At the GW (G₀W₀@PBE) level, monoclinic GeO₈SiSn₂ (space group C2/m, #12) shows a computed bandgap of 3.64 eV.

At the PET-MAD-S 1.6 (machine-learned potential) level, trigonal N₂ScY (space group P3m1, #156) (-1% (0001) biaxial strain) shows an elastic strain energy of 3.165 meV atom⁻¹ and an avg. in-plane stress (+ = tension) of -3.970 GPa.

According to CHGNet 0.3.0 (machine-learned potential), orthorhombic FeSn₂ (iron distannide) (space group Fmmm, #69) has an atomic volume of 19.4 Å³/atom. In the lab, FeSn2 (I4/mcm) shows a volume of 18.92 Å³/atom (295 K, diffraction).

According to WC, trigonal CN₃Nb₄ (space group P3m1, #156) has an atomic volume of 13.2 Å³/atom.

According to PET-MAD-S 1.6 (machine-learned potential), trigonal Ga₂InN₂Sb (space group P3m1, #156) has a wavenumber of the lowest-lying optical phonon at the Brillouin zone centre (negative if imaginary) of 35.57 cm-1.

At the r²SCAN level, monoclinic Mo₃N₂W (space group C2/m, #12) (+2% (010) biaxial strain) shows a distance from nitrogen to the furthest atom in its first coordination sphere of 2.175 Å and a lattice strain Δd/d0 of the (010) planes of -1.149 %.

At the r²SCAN level, TiSiO4 (space group Cmmm) shows a wavenumber of the lowest-lying optical phonon at the Brillouin zone centre (negative if imaginary) of 121.6 cm-1.

According to GGA-PBE, trigonal C₂GaV (space group P3m1, #156) (remark: doubtful: the average over energy may be far from the value at the Fermi level itself, and can even change the other way) has an electronic DOS in a window of about ±0.4 eV centered on the Fermi energy of 0.355 states/eV per atom.